formula & symmetry & case & method & remark & result & experimental value \\
\hline
ordered AlSe0.75S0.25 & No. 156 & - & PET-OMAD-S+D3(BJ) (machine-learned potential) & without LO-TO splitting & top zone-centre optical mode 472 cm⁻¹ & - \\
CaMoSe2Cl & No. 119 & lattice parameters set to CaMoS2Cl values & GGA-PBE & - & electronic DOS in a window of about ±0.2 eV centered on the Fermi energy 0.517 states/eV per atom & - \\
caesium silver antimony iodide & No. 123 & -1.5% uniaxial deformation along [110] & GGA-PBE & - & calculated energy band gap 0.00 eV & - \\
Y2PdCdSn4 & No. 123 & - & PET-OMat-S (machine-learned potential) & without LO-TO splitting & top zone-centre optical mode 187 cm⁻¹ & - \\
HfTaSi2 & No. 166 & - & PET-OMat-S (machine-learned potential) & - & softest optical mode frequency at q = 0 (negative if unstable) 112.3 cm⁻¹ & - \\
B2PN & No. 115 & - & HSE & - & calculated minimum direct band gap 1.396 eV & - \\
LaYPt4Ge4 & No. 99 & - & GGA-PBEsol & - & average volume per atom 18.6 Å³ per atom & - \\
CoNiGeSi & No. 6 & under +6.75% shear between [001] and [010] & GGA-PBEsol & - & mean nearest-neighbour (NN) spacing 2.277 Å; shortest bond length from Si to its first coordination sphere 2.241 Å; longest Si–neighbour distance in the first coordination sphere 2.869 Å & - \\
FeCoB2 & No. 119 & - & PET-OMat-S (machine-learned potential) & - & G_VRH 146.4 GPa; VRH Young's modulus 371.7 GPa; single-crystal elastic constant C11 390.6 GPa; single-crystal elastic constant C12 204.6 GPa; single-crystal elastic constant C13 182.7 GPa; single-crystal elastic constant C33 506.3 GPa & - \\
copper monoxide & No. 64 & - & r²SCAN & doubtful: it includes the strain energy of another functional's geometry & ΔHf -0.60 eV/atom & CuO (tenorite, C2/c): formation enthalpy = -157.3 kJ/mol (298 K) \\
Cs2HfCl6 & Fm-3m & - & r2SCAN+rVV10 & - & calculated minimum direct band gap 4.683 eV & optical gap = 5.6 eV (powder, photoluminescence excitation maximum of the intrinsic 375 nm emission) \\
Mn2FeTe3 & R32 & -0.75% biaxial strain in the (0001) plane & GGA-PBE & - & out-of-plane strain ε⊥ for the (0001) orientation 0.881 % & - \\